NaCl-type caesium bromide; SevenNet-0+D3(BJ) (machine-learned potential); V/N: 48.3 Å³ per atom
Pb3C2Ge (P3m1); PBEsol; V/N: 22.0 Å³ per atom
W₄SeS₇ (Cm); GFN1-xTB (tight binding); V/N: 17.3 Å³ per atom
RhCuAl2 (P4mm), +1% biaxial strain in the (001) plane; PBE; V/N: 14.2 Å³ per atom
LaFeGe (P-62m); r²SCAN; V/N: 22.3 Å³ per atom
L10 NiFe (P4/mmm), at 1.5 GPa; PBEsol; V/N: 10.7 Å³ per atom; vs measured: NiFe (P4/mmm) at ambient pressure: volume = 11.49 Å³/atom (diffraction)
alpha-caesium lead bromide, +0.75% biaxial strain in the (001) plane; AM05; V/N: 42.7 Å³ per atom; vs measured: unstrained CsPbBr3 (Pm-3m): volume = 40.45 Å³/atom (diffraction)
MnHg2S3 (I-4m2), +0.5% biaxial strain in the (100) plane; PET-OMat-S+D3(BJ) (machine-learned potential); V/N: 24.3 Å³ per atom